Calculated properties

Formula	Space group	System	Theory	Remark	Result	measured
GaCrS2Br2	-	isolated sheet	PBEsol+U	doubtful	electron affinity 5.75 eV	-
monoclinic Al3In2Sc3N8	Cm	ordered Cm structure with 67% unlike-atom pairs	LDA	doubtful	mean electron mass 1.24 m_e	-
trigonal Cd4TeSSe2	P3m1	-	PET-MAD-S 1.6 (machine-learned potential)	-	volume 29.4 Å³/atom	-
trigonal PdTe2	P-3m1	+1.2% (0001) biaxial strain	GGA-PBE	-	volume 26.4 Å³/atom	unstrained PdTe2 (P-3m1): volume = 23.90 Å³/atom (113 K, diffraction)